With SOGGA11, we obtain for Rh$_2$AgIn$_3$ intermetallic [P4/mmm] a V/N of 18.7 Å^3/atom.

With WC, we obtain for Bi$_2$O$_2$Se [I4/mmm] (-1.5% isotropic strain within the (110) plane) a V/N of 17.8 Å^3/atom. Experiment gives unstrained Bi2O2Se (I4/mmm) a volume of 18.49 Å³/atom (diffraction).

With DFT (r2SCAN), we obtain for La$_2$TiInO$_6$ (lanthanum titanium indium oxide) [R-3] a V/N of 13.2 Å^3/atom.

Calculations on HfZrPtSe$_6$ (hafnium zirconium platinum selenide) [P3m1] with rVV10 yield a V/N of 24.7 Å^3/atom.

Calculations on GaBNSb [P3m1] (+3.6% isotropic strain within the (0001) plane) with DFT (LDA) yield a V/N of 15.5 Å^3/atom.

Calculations on tetragonal WO$_3$ [P4/ncc] (ε_[110] = -3%, uniaxial) with hybrid DFT (HSE06) yield a V/N of 13.3 Å^3/atom. In the lab, unstrained WO3 (P4/ncc) shows a volume of 13.74 Å³/atom (diffraction).

With DFT (r2SCAN), we obtain for KNaYScSe$_4$ [P2/m] a V/N of 26.4 Å^3/atom.

Calculations on TiRh$_2$Zn intermetallic [Pmmm] with r2SCAN-L yield a V/N of 14.2 Å^3/atom.